- Al<sub>2</sub>GaP<sub>3</sub> (I-4m2), P = 0.5 GPa: GFN1-xTB (tight binding) average volume per atom 21.6 Å³ per atom
- AlCoCu<sub>2</sub> (Pmmm): GGA-PBEsol average DOS within approximately ±0.2 eV of the Fermi level 0.528 states/eV per atom, mean Fermi speed 3.307 10⁵ m/s, G<sub>VRH</sub> 81.16 GPa, Young's modulus (Voigt–Reuss–Hill average) 211.4 GPa, isotropically averaged Drude plasma energy 4.367 eV, ⟨ρλ⟩ (orientational average) 12.69 10⁻¹⁶ Ω m²
- BaPtSn (P-6m2): GGA-PBEsol average DOS within approximately ±0.4 eV of the Fermi level 0.784 states/eV per atom
- Li2MgBr4 (Cmmm), +0.75% shear strain between [100] and [001]: r²SCAN (remark: without LO-TO splitting) top zone-centre optical mode 339 cm^-1
- AgPd<sub>4</sub>Y (F-43m): vdW-DF3-opt1 average volume per atom 17.2 Å³ per atom
- AsGa<sub>2</sub>In<sub>3</sub>N<sub>4</sub> (R3m), +2.25% [0001] uniaxial strain, lateral dimensions fixed: GGA-PBEsol average DOS within approximately ±0.2 eV of the Fermi level 0.043 states/eV per atom, strain-induced change in total energy 5.706 meV atom⁻¹, stress along the uniaxial loading direction (positive for tension) 5.027 GPa
- MoTa<sub>3</sub> (Cmcm), using the V<sub>3</sub>Mo cell parameters: r²SCAN room-temperature resistivity 6.9 micro-ohm cm
- HfO<sub>4</sub>Si (I4<sub>1</sub>/a), using the HfGeO<sub>4</sub> cell parameters: GGA-PBEsol computed min. direct gap 4.714 eV
- MnCo4Ga3 (R-3m): GGA-PBEsol average DOS within approximately ±0.2 eV of the Fermi level 0.530 states/eV per atom, spin polarisation near the Fermi level 51.75 %, G<sub>VRH</sub> 78.95 GPa, Young's modulus (Voigt–Reuss–Hill average) 209.7 GPa, C<sub>11</sub> 353.0 GPa, C<sub>12</sub> 146.4 GPa
- CGe<sub>3</sub>HfSi<sub>3</sub> (Pmm2): GGA-PBEsol average volume per atom 19.3 Å³ per atom
- BaCa<sub>4</sub>Cd (P4/mmm): GGA-PBEsol formation energy per atom -0.10 eV per atom
- TaNiGa (F-43m), -1% biaxial strain in the (001) plane: HSE computed VBM–CBM gap 0.35 eV
- AsCl<sub>3</sub>Sr<sub>3</sub> (Pm-3m): N12 conduction-band effective mass 0.44 m_0
- W2NbAl (P42/mmc): GGA-PBEsol lowest zone-center optical phonon frequency (negative if imaginary) 119.7 cm^-1, 300 K lattice-scattering resistivity in the basal plane 62.00 micro-ohm cm, ρ<sub>ph</sub>(300 K) along c 40.10 micro-ohm cm, λ<sub>ep</sub> 0.377, electron MFP at 300 K 5.551 nm
- B<sub>3</sub>W<sub>2</sub> (Imm2): r²SCAN average DOS within approximately ±0.2 eV of the Fermi level 0.252 states/eV per atom, isotropically averaged Drude plasma energy 5.644 eV, ⟨ρλ⟩ (orientational average) 10.86 10⁻¹⁶ Ω m²
- Nb3Ni (Pm-3n): PET-OMat-S (machine-learned potential) formation energy per atom -0.07 eV per atom
- MgN<sub>4</sub>Si<sub>2</sub>Zn (I-4): r²SCAN computed VBM–CBM gap 3.81 eV
- LiTlCd2F4Cl2 (I4mm), at 1 GPa: HSE average volume per atom 20.3 Å³ per atom
- HgMg<sub>3</sub>S<sub>4</sub> (P-43m): evGW@r2SCAN computed VBM–CBM gap 3.85 eV
- Mo<sub>4</sub>Ta (P-1): GGA-PBEsol average volume per atom 15.7 Å³ per atom
- CaGeO<sub>3</sub> (R-3): MACE-MPA-0+D3(BJ) (machine-learned potential) average volume per atom 11.8 Å³ per atom [experiment: CaGeO3 (Pnma): volume = 10.32 Å³/atom (diffraction)]
- As<sub>2</sub>Nb (C2/m), +3% (100) biaxial strain: GGA-PBEsol lowest zone-center optical phonon frequency (negative if imaginary) 121.1 cm^-1
- NbPd<sub>2</sub> (I4/mmm): r²SCAN computed VBM–CBM gap 0.00 eV
- AlBaGa<sub>2</sub>Zn (I-4m2): r²SCAN lattice parameter a 4.452 Å, lattice parameter c 11.15 Å, density 5.548 g/cc, mean nearest-neighbour distance 2.810 Å, shortest center-to-vertex distance in the Al coordination polyhedron 2.657 Å, maximum first-shell bond length around aluminum 2.657 Å
- F<sub>4</sub>LaLu<sub>3</sub>Se<sub>4</sub> (Imm2): r²SCAN (remark: doubtful: the cell and its end members may not have kept one structure) excess enthalpy over a mechanical mixture of Cmcm LuSeF and Cmcm LaSeF 30.64 meV atom⁻¹
- YScCu2Ga2 (P-3m1), at 9 GPa: HSE average volume per atom 16.6 Å³ per atom
- Ba<sub>5</sub>S<sub>2</sub>Se<sub>4</sub>Sr (C2/m): GGA-PBEsol reciprocal of the direction-averaged inverse hole effective mass 0.482 m_0, G<sub>VRH</sub> 24.53 GPa, Young's modulus (Voigt–Reuss–Hill average) 61.79 GPa, highest Γ-point phonon frequency of the simulation cell 196.0 cm^-1, excess enthalpy over a mechanical mixture of Immm Ba<sub>3</sub>SSe<sub>2</sub> and Immm Sr<sub>3</sub>SSe<sub>2</sub> 8.261 meV atom⁻¹, Poisson's ratio (Hill) 0.259
- AgNiRuTa (Pmmm): BEEF-vdW formation energy per atom 0.01 eV per atom
- Ta3W2Nb (P4/mmm): DFT-LDA average DOS within approximately ±0.2 eV of the Fermi level 0.968 states/eV per atom
- Ge<sub>9</sub>Si<sub>7</sub> (P3m1): GFN1-xTB (tight binding) computed VBM–CBM gap 0.15 eV
- Br<sub>2</sub>PtS (P2<sub>1</sub>/m), -2% (100) biaxial strain: HLE17 computed VBM–CBM gap 1.66 eV
- Ge<sub>4</sub>Si<sub>2</sub>Ta<sub>3</sub> (C222): PET-MAD-S 1.6 (machine-learned potential) formation energy per atom -0.27 eV per atom